Calculated properties

As measured, unstrained BN (phase not stated) has a band gap of 6.4 eV (300 K, indirect). According to GGA-PBE, w-BN (P63mc) (+1.5% uniaxial strain along [0001]) has a calculated bandgap energy of 5.29 eV.

When unstrained Mn3Ga (I4/mmm) is measured, the ordered moment is 2 μB (powder, for Mn, neutron diffraction). At the r²SCAN level, cubic Mn3Ga (Fm-3m, No. 225) (+1.5% uniaxial strain along [110]) shows a near-Fermi-level density of states (DOS, window half-width ≈ 0.2 eV) of 0.478 states/eV per atom, an average v_F of 2.695 10⁵ m/s and a largest local magnetic moment (spin contribution) of 3.363 μB.

At the r²SCAN level, monoclinic HfTi3O8 (C2/m, No. 12) shows a shortest Hf–X distance (X in the first shell) of 2.058 Å and a maximum first-shell Hf–neighbour separation r_max of 2.063 Å.

At the WC level, orthorhombic Ta10Ge3Si3 (Fmm2, No. 42) (+1% uniaxial strain along [100]) shows a near-Fermi-level density of states (DOS, window half-width ≈ 0.4 eV) of 0.377 states/eV per atom.